Calculated properties

When Mg4SnGeO8 (Cm) is calculated with TPSS (remark: doubtful: it includes the strain energy of another functional's geometry), the formation energy is -2.3 eV per atom.
We ran PBEsol on Ag₂CaIn (P6₃/mmc) and found that its volume is 22 Å³ per atom.
When a (1 0 0) slab of Hf₂Ni₂Sn (P4₂/mnm) (10.5 Å film) is calculated with r²SCAN+rVV10, the density of states within about 0.4 eV of the Fermi level is 0.618 states/eV per atom.
When substitutional S on the O site (SO) in AgO₂Sr (P4/mmm) (1 in 16) is calculated with r2SCAN (remark: doubtful), the density of states within about 0.4 eV of the Fermi level is 0.153 states/eV per atom.
We ran LDA on Si substituting for Sb in InAl3P2Sb2 (Cmm2) (1 in 8) (remark: doubtful: it includes the strain energy of another functional's geometry) and found that its substitution energy is 1.0 eV.
We ran SOGGA on a free-standing 2D crystal of Nb₂PtS₄Se₂ (C2/m) (2 layers) and found that its density of states within about 0.2 eV of the Fermi level is 0.186 states/eV per atom.
We ran LMBJ on substitutional Sb on the P site (SbP) (site 4 of 4) in GaIn₂P₃ (Pmm2) (1 in 12) and found that its theoretical widest gap near the Fermi level is 1.197 eV and its theoretical gap between filled and empty levels is 1.197 eV.
We ran r2SCAN on a (1 1 0) slab of Hf₃Pd₂Ti (P4mm) (4.6 Å film) and found that its surface energy is 1.9 J/m².
We ran HSE06+D3(BJ) on a free-standing 2D crystal of Ga₂SeTe (C2/m) (3 layers) and found that its ionization potential is 5.4 eV.
When PdSbF6 (Fm-3m) is calculated with r²SCAN+SOC, the theoretical band gap is 0.0 eV.
We ran HSE06 on substitutional Ba on the Rb site (BaRb) (5-fold site) in HO₂RbS (C2/m) (1 in 8) (remark: doubtful: the result may have an error that comes from the set-up or the analysis) and found that its mean distance from the doped site to its 5 nearest neighbours is 2.892 Å.
When Ca₂CdI₆ (C2/m) is calculated with r²SCAN+D3(BJ), the lattice constant a is 15.96 Å, the lattice constant b is 4.391 Å and the lattice constant c is 10.36 Å.
We ran SOGGA on a (1 0 0) slab of BaMnP₂Rh (I4̄m2) (5.9 Å film) (remark: doubtful: it includes the strain energy of another functional's geometry) and found that its surface energy is 1.5 J/m².
We ran optPBE-vdW on a (112̄0) slab of AsB₄P₃ (P3m1) (6.5 Å film) and found that its theoretical smallest direct gap is 1.511 eV.
We ran optPBE-vdW on a (1 0 0) slab of Br₅Cs₂FRe (I4mm) (14.9 Å film) (remark: not the ground state) and found that its ionization potential is 5.5 eV.
When substitutional P on the O site (PO) (site 4 of 4) in BaCl₂H₂O₇ (C2/c) (1 in 14) is calculated with LAK, the net spin moment of the cell is 1 μB and the largest spin moment on one atom is 0.387 μB.
We ran OFR2 on C₄HfSi₂W (Cm) and found that its theoretical band gap is 0.0 eV.
When substitutional Hg on the Tl site (HgTl) in thallium bromide (P6₃/mmc) (1 in 18) is calculated with TPSSh, the theoretical widest gap near the Fermi level is 1.283 eV, the theoretical gap between filled and empty levels is 0.817 eV, the net spin moment of the cell is 1 μB and the largest spin moment on one atom is 0.375 μB. In the lab, undoped TlBr (CsCl type, Pm-3m) shows a band gap of 2.7 eV (approximate).
When neutral Se on the S site (SeS) (site 2 of 4) in HgS₂Se₂Zn₃ (P3m1) (48-atom cell, from the pure elements) is calculated with PBEsol, the formation energy is 0.3 eV.
When As₂LaSb₄Y₅ (P1) is calculated with r2SCAN, the mean distance from As to its 6 nearest neighbours is 3.012 Å.
When a (1 0 0) slab of Ni₂PtRh (I4̄m2) (3.6 Å film) is calculated with r2SCAN, the surface energy is 2.3 J/m².
When a (1 0 0) slab of CuPt₅ (C2/m) (5.8 Å film) is calculated with r2SCAN, the mean distance to the nearest neighbour is 2.666 Å, the distance between the film's outermost nuclei is 3.697 Å and the shortest distance between two atoms is 2.657 Å.
When substitutional Rh on the Pd site (RhPd) in L12 FePd₃ (Pm3̄m) (1 in 24) is calculated with BLYP (remark: doubtful), the net spin moment of the cell is 33.5 μB.
When NTiW (I4₁md) is calculated with v2-sregTM, the density of states within about 0.2 eV of the Fermi level is 0.521 states/eV per atom.
We ran r2SCAN on the neutral Zn vacancy (VZn) (site 2 of 2) in Co₂Ir₂TiZn₂Zr (P4̄m2) (32-atom cell, from the pure elements) and found that its formation energy is 2.7 eV.
We ran PBEsol on BeCd3TeSe3 (R3m) and found that its longitudinal speed of sound in a polycrystal is 3.779 km/s, its transverse speed of sound in a polycrystal is 1.865 km/s and its elastic Debye temperature is 209.5 K.
We ran optB86b-vdW on substitutional Lu on the Mg site (LuMg) in orthorhombic magnesium silicon nitride (Pna2₁) (1 in 8) and found that its theoretical widest gap near the Fermi level is 3.761 eV and its theoretical gap between filled and empty levels is 0.000 eV. As measured, undoped MgSiN2 (wurtzite-type superstructure, orthorhombic, Pna21) has a band gap of 5.6 eV (powder, X-ray absorption and emission spectroscopy).
When substitutional Te on the At site (TeAt) in AgAtCa₂O₆ (R3) (1 in 4) is calculated with PET-MAD-S 1.6 (machine-learned potential), the substitution energy is -3.6 eV.
We ran PBEsol on substitutional S on the Se site (SSe) in Nb₅Se₄ (I4/m) (1 in 12) and found that its substitution energy is -0.5 eV.
We ran r²SCAN+D3(BJ)+SOC on a neutral N interstitial (Nᵢ) in AlCa₂Cu₃Ge₄ (P4̄m2) (30-atom cell) and found that its density of states within about 0.4 eV of the Fermi level is 0.262 states/eV per atom.
When substitutional H on the N site (HN) in Al₆C₃N₂ (R3̄m) (1 in 8) is calculated with optB88-vdW (remark: doubtful: it includes the strain energy of another functional's geometry), the substitution energy is 4.4 eV.
When ClH₂O₂Tb (P2₁/m) is calculated with HSE03 (remark: not the ground state), the largest spin moment on one atom is 5.892 μB.